Calculated properties

trigonal Cd1 Se1 Te3 Zn3 in P3m1 | Stillinger-Weber (force field) | volume 28.1 Å^3/atom
TaAs in I41md, -3% biaxial strain in the (110) plane | PBEsol | out-of-plane strain normal to (110) 1.310 %
trigonal Br1 Fe1 Ni1 Sb1 in P3m1, fixed FeNiAsBr cell | PBEsol | mean NN distance 2.498 Å | average distance from the Sb site to its 6 nearest neighbors 2.503 Å
wurtzite BeSe | PBE | G$_H$ 52.54 GPa | Hill-averaged Young's modulus 127.8 GPa | c$_{11}$ 150.5 GPa | c$_{12}$ 43.34 GPa | c$_{13}$ 28.45 GPa
monoclinic Ni1 Si4 Ti1 Zr2 in Pm, ε_[010] = -1%, uniaxial | PBE | maximum distance from Zr to its first-shell neighbors 3.488 Å | avg. transverse strain ε$_T$ 0.362 %
monoclinic S4 V3 in C2/m, moments aligned ferromagnetically | PBEsol | magnetization M 0.28 μB per atom
tetragonal Hg7 S5 Se2 in I$\bar{4}$m2 | SevenNet-l3i5+D3(BJ) (machine-learned potential) | volume 27.0 Å^3/atom
rhombohedral Hg5 S3 Se1 Te1 in R3m, -1.5% equibiaxial strain in (0001) | PBEsol | out-of-plane strain normal to (0001) 1.356 %
tetragonal Bi3 K5 Sr2 in I4/mmm | LDA | volume 40.2 Å^3/atom
tetragonal Nb1 O4 Zr1 in P4/mmm, ε_[001] = +0.8%, uniaxial | LDA | calculated VBM–CBM gap 0.00 eV
orthorhombic Ge2 Ti1 in Immm | r2SCAN+D3(BJ) | volume 15.7 Å^3/atom [lab value: Ge2 Ti1 (Fddd): volume = 15.97 Å³/atom (diffraction)]
GeSi4C4Sn in Imm2, +1% biaxial strain in the (001) plane | GFN1-xTB (tight binding) | calculated VBM–CBM gap 0.00 eV
cubic Lu2 S4 Zn1 in Fd$\bar{3}$m | PET-OMat-S+D3(BJ) (machine-learned potential) | ΔE$_f$ -1.80 eV per atom
monoclinic Cd1 Ni1 O10 V3 in C2/m | r²SCAN | maximum site-projected spin moment 1.100 μB
monoclinic Al1 Ga1 Hf1 Mo1 O8 in Cm | HSE06@PBE | calculated minimum direct band gap 3.802 eV
hexagonal Cd1 S1 in P6$_3$/mmc | PET-MAD-S 1.6 (machine-learned potential) | energy relative to wurtzite 116.0 meV atom⁻¹
orthorhombic Fe6 Si6 Zr1 in Cmmm, uniaxial [1$\bar{1}$00] strain of +2.25%, laterally clamped | r²SCAN | magnetization M 0.00 μB per atom
tetragonal Al1 Bi2 O6 Sc1 in P4/mmm | PBEsol | volume 11.8 Å^3/atom
monoclinic Nb1 S8 Sn2 W1 in Cm | optB88-vdW | DOS near E$_F$ (about ±0.4 eV) 0.367 states/eV per atom
hexagonal Au1 Ga1 Sc1 in P6$_3$mc | PBE | density 9.226 g/cm^3 | mean NN distance 2.707 Å | unit-cell parameter a 4.442 Å | c 6.565 Å | average distance from the Ga site to its 10 nearest neighbors 2.900 Å
monoclinic Pb6 S1 Se3 Te2 in Pm, ε_[001] = -3%, uniaxial | PBEsol | maximum distance from Se to its first-shell neighbors 3.092 Å | avg. transverse strain ε$_T$ 1.076 %
cubic Hf3 Nb1 O8 in Pm$\bar{3}$m | r²SCAN | ΔE$_f$ -3.51 eV per atom
tetragonal Ba1 Ca1 O6 Zr2 in P4mm | rigid-ion Morse (force field) (remark: doubtful) | lowest optical-branch frequency at the BZ center (negative for an imaginary mode) -84.53 1/cm
tetragonal Hf1 O6 Pb2 Ti1 in P4/mmm | PBE+rVV10L | hole conductivity effective mass (directional harmonic mean) 0.444 m_e